Calculated properties

When a vanadium-for-molybdenum substitution (site 2 of 2) in MoN2Ti [P3m1] (1 in 8) is calculated with DFT-LDA (remark: doubtful: it includes the strain energy of another functional's geometry), the substitution energy is -1.19 eV. We ran PW91 on CaLi2Si [P4/mmm] and found that its mean Fermi velocity is 3.671 10⁵ m/s. When a lead-for-aluminum substitution (PbAl) in ordered Ga0.75Al0.25As0.75Sb0.25 [Amm2] (1 in 4) is calculated with DFT-LDA (remark: doubtful: it includes the strain energy of another functional's geometry), the substitution energy is 1.56 eV. When the (110) surface of OsRhAl2 [Fm-3m] (12.7 Å film) is calculated with GGA-PBEsol, the density of states within about 0.2 eV of the Fermi level is 0.546 states/eV per atom. We ran GGA-PBEsol on anti-NiAs-type niobium mononitride and found that its density of states within about 0.2 eV of the Fermi level is 0.206 states/eV per atom and its mean Fermi velocity is 4.713 10⁵ m/s. We ran PW91 on the (010) surface of YScInN3 [Imm2] (7.1 Å film) and found that its ionization potential is 3.76 eV. When RuCoSi2 [P4/mmm] is calculated with GGA-PBEsol, the lowest optical phonon at the zone centre (negative if imaginary) is 133.3 cm⁻¹. We ran PBE+D3(BJ) on a 2D form of 6R-lead diiodide (3 layers) and found that its mean electron mass is 0.26 electron masses. We ran GGA-PBE on CuPt-ordered GaAs0.5Sb0.5 (remark: doubtful) and found that its density of states within about 0.2 eV of the Fermi level is 0.027 states/eV per atom. When chalcopyrite magnesium germanium phosphide is calculated with LAK (remark: doubtful: it includes the strain energy of another functional's geometry), the energy of formation is -0.42 eV per atom. In the lab, ZnSiO3 (phase not stated) shows a formation enthalpy of -1260 kJ/mol (298 K). When zinc metasilicate ilmenite is calculated with SevenNet-0 (machine-learned potential), the energy of formation is -2.16 eV per atom. When a nitrogen-for-phosphorus substitution (NP) in As4Ga3In3P2 [P2] (1 in 4) is calculated with PBE+D3(BJ), the substitution energy is 1.13 eV. When Ni3O4Zn [R-3m] is calculated with HSE06 hybrid DFT, the calculated widest gap near the Fermi level is 3.542 eV, the calculated gap between filled and empty levels is 3.542 eV and the largest spin moment on one atom is 1.653 μB. As measured, CoFe (Pm-3m) has a saturation moment per atom of 2.42 μB (magnetization). When CsCl-type CoFe is calculated with GGA-PBEsol, the net moment is 2.26 μB per atom. When Al4LaLuO12Sc2 [C2/m] is calculated with HSE06 hybrid DFT (remark: doubtful: the k-points may have missed a band edge, or a crossing of bands), the calculated band gap is 5.30 eV. We ran GGA-PBEsol on the (11-20) surface of AlBN2 [P3m1] (8.6 Å film) and found that its calculated band gap is 2.69 eV.